First-principles data

Compound  Space group  System  Functional  Atomic volume [A^3/atom]  measured
AgPdO2  R-3m  -  DFT-r2SCAN  13  -
rutile germanium oxide  -  uniaxial strain ε = -2% along [001]  AM05  9  unstrained GeO2 (P42/mnm): volume = 9.22 Å³/atom (diffraction)
Lu2AgO2  I4/mmm  -  DFT-PBEsol  17  -
ZnAg2GeS4  I-42m  -  DFT-PBEsol  21  -
Ti4SbN2S  P-6m2  -  HSE12s  13  -
hcp In  P63/mmc  -  TM  25  In (I4/mmm): volume = 26.02 Å³/atom (diffraction)
MnSrCs2Br6  Fm-3m  -  HSEsol  35  -
Zn4BeS3Te2  R3m  -2% isotropic strain within the (10-10) plane  DFT-HSE06  22  -
In3Zn3Pt2PdZr3  Imm2  -  DFT-PBEsol  17  -
Al2GaP3  P3m1  -  GFN1-xTB (tight binding)  22  -
ZnTi2N MAX phase  -  -  HISS  13  -
CuNi  R-3m  -  EAM (force field)  11  -
Cd3Hg2S4Te  Imm2  at 2 GPa  r2SCAN+D4  26  -
TiAgCuFr2S4  C222  -  TM  26  -
Zn4SSe2Te  P3m1  -  PET-OMat-S (machine-learned potential)  24  -
Au2CuY  I4/mmm  -  BEEF-vdW  20  -